compound	space group	system	experiment	theory	remark	result
Sc$_{8}$AsP$_{3}$Te$_{4}$	R$\bar{3}$m	-	-	PBEsol	-	volume per atom 21.3 Å3/atom
K$_{5}$HF$_{4}$	R$\bar{3}$m	-	-	PET-MAD-S 1.6 (machine-learned potential)	-	volume per atom 19.4 Å3/atom
MgScCuZn	P$\bar{4}$3m	-	-	SCAN	-	mean density of states in a window of roughly ±0.4 eV centred on E$_{F}$ 0.505 states/eV per atom
Na$_{4}$ZnP$_{2}$	R$\bar{3}$m	-	-	HSE12	-	calculated lowest direct band-gap energy E$_{dir}$ 1.973 eV
Au$_{3}$CuIn$_{2}$	P3m1	lattice fixed to that of Au$_{3}$AgIn$_{2}$	-	PBEsol	-	⟨d$_{NN}$⟩ 2.785 Å; mean distance d$_{avg}$ of the 6 nearest atoms from the Cu site 2.698 Å
La$_{2}$RhPdB$_{2}$N$_{2}$	P$\bar{4}$m2	-	-	BLYP	-	formation energy per atom -1.06 eV per atom
BaCr$_{2}$O$_{4}$	I4$_{1}$/amd	lattice fixed to that of BaMo$_{2}$O$_{4}$	-	r2SCAN	-	maximum local spin moment 2.929 Bohr magnetons
Ga$_{5}$Al$_{2}$P$_{3}$Sb$_{4}$	R3m	-	-	MACE-MPA-0 (machine-learned potential)	-	formation energy per atom -0.24 eV per atom
vacancy-ordered double perovskite Rb$_{2}$PdBr$_{6}$	-	-	-	PET-OMat-S+D3(BJ) (machine-learned potential)	-	B$_{0}$ 17 GPa
Co$_{2}$Ag$_{2}$Ni	I4mm	-	-	EAM (force field)	without LO-TO splitting	highest optical phonon frequency at Γ 267 cm-1
C$_{20}$H$_{18}$	C2	-	-	HSE06+D3(BJ)	-	calculated lowest direct band-gap energy E$_{dir}$ 4.107 eV
Be2Zn3S5	R3m	at 10 GPa	-	LAK	-	calculated bandgap energy 3.29 eV
orthorhombic BeSiN$_{2}$	-	under biaxial strain of -0.75% in the (001) plane	-	PET-OMAD-S (machine-learned potential)	-	elastic strain energy 1.777 meV/atom; mean biaxial stress (tension positive) -4.573 GPa
La$_{3}$In$_{3}$Se$_{2}$S$_{4}$	P1	-	-	PBEsol	-	formation energy per atom -1.36 eV per atom
Cu$_{7}$Ag	P$\bar{6}$m2	+1.5% biaxial (10$\bar{1}$0) strain at constant perpendicular cell length	-	r2SCAN	-	calculated bandgap energy 0.00 eV
C$_{7}$H$_{3}$F$_{2}$As	P2$_{1}$/m	-	-	PET-MAD-S 1.6+D3(BJ) (machine-learned potential)	doubtful: it relaxed to a cell whose proportions differ from the given one's by over 8%	softest optical mode frequency at q = 0 (negative if unstable) 37.52 cm-1
Nb12O29	C2/m	+0.8% biaxial strain in the (100) plane	unstrained Nb12O29 (C2/m): volume = 13.96 Å³/atom (diffraction)	SevenNet-l3i5 (machine-learned potential)	-	volume per atom 14.8 Å3/atom
CuZnO$_{2}$	P3m1	under uniaxial strain of +1% in the [1$\bar{1}$00] direction	-	r2SCAN	-	mean transverse normal strain -0.395 %
SrFeCr$_{2}$O$_{8}$	P$\bar{3}$m1	-	-	HSE06	-	magnetic moment per atom 0.33 μB/atom
SnMn$_{2}$F$_{6}$	P$\bar{3}$1m	-	-	PBEsol	-	magnetic moment per atom 1.11 μB/atom
C5H4N2O3S2	P-1	at 1 GPa	C5H4N2O3S2 (P-1) at ambient pressure: volume = 11.38 Å³/atom (293 K, diffraction)	PET-MAD-S 1.6+D3(BJ) (machine-learned potential)	-	volume per atom 10.3 Å3/atom
Ni$_{5}$Cu$_{3}$	Cmmm	-	-	r²SCAN+rVV10	-	formation energy per atom 0.06 eV per atom
C$_{4}$H$_{12}$CuN$_{2}$O$_{6}$	C2/c	-	-	vdW-DF-cx	-	maximum local spin moment 0.583 Bohr magnetons
CsCl-type SnTe	-	under an applied pressure of 2 GPa	-	r2SCAN	-	mean density of states in a window of roughly ±0.2 eV centred on E$_{F}$ 0.638 states/eV per atom; Fermi-surface average of v$_{F}$ 8.080 10⁵ m/s